Simulation summary

orthorhombic CoB (cobalt monoboride) in Pnma
functional: r2SCAN+D4
mean atomic volume: 7.5 Å³/atom
measured: volume 7.86 Å³/atom (diffraction)

cubanite (CuFe2S3) in Pnma
functional: DFT (LDA)
remark: it relaxed far from the starting structure
mean atomic volume: 14.2 Å³/atom
measured: volume 18.65 Å³/atom (diffraction)

monoclinic KEuPSe4 in P2_1/m
functional: BLYP
mean atomic volume: 33.4 Å³/atom
measured: volume 29.30 Å³/atom (173 K, diffraction)

hexagonal CaZnOS (calcium zinc oxysulfide) in P6_3mc
functional: DFT-HSE06
mean atomic volume: 17.5 Å³/atom

A15 Ti3Ir in Pm-3n
functional: revPBE+D3
mean atomic volume: 14.8 Å³/atom
measured: volume 15.71 Å³/atom (diffraction)

full-Heusler Ni2MnSn
functional: PET-OMATPES (a learned potential that was trained on r2SCAN), at its own relaxed structure and not DFT's
mean atomic volume: 13.7 Å³/atom
measured: volume 13.91 Å³/atom (diffraction)

gallium antimonide-I
functional: DFT (LDA)
mean atomic volume: 27.7 Å³/atom

hexagonal yttrium disilicide
functional: RPBE
mean atomic volume: 19.7 Å³/atom
measured: volume 17.53 Å³/atom (diffraction)

Ti3SiC2 in P63/mmc
functional: DFT-HSE06
mean atomic volume: 11.8 Å³/atom
measured: volume 12.06 Å³/atom (diffraction)

monoclinic TaPt3 in P2_1/m
functional: PET-OMATPES (a learned potential that was trained on r2SCAN), at its own relaxed structure and not DFT's
mean atomic volume: 15.7 Å³/atom
measured: volume 15.35 Å³/atom (diffraction)

C15 ZrZn2 in Fd-3m
functional: HSE06+D3
mean atomic volume: 16.0 Å³/atom
measured: volume 16.86 Å³/atom (diffraction)

triclinic WOF4 (tungsten oxide tetrafluoride) in P-1
functional: optB88-vdW
mean atomic volume: 14.3 Å³/atom
measured: WOF4 (C2/m): volume 14.86 Å³/atom (diffraction)

AgTaO3 in R3c
functional: DFT-r2SCAN
mean atomic volume: 12.1 Å³/atom
measured: volume 12.10 Å³/atom (diffraction)

B27-titanium monoboride
functional: BEEF-vdW
mean atomic volume: 10.6 Å³/atom
measured: volume 10.67 Å³/atom (diffraction)

B2 TiOs
functional: revPBE+D3
mean atomic volume: 14.2 Å³/atom
measured: volume 14.47 Å³/atom (diffraction)

CaMn2O4 marokite
functional: PBE+D3
mean atomic volume: 10.9 Å³/atom
measured: volume 10.84 Å³/atom (280 K, diffraction)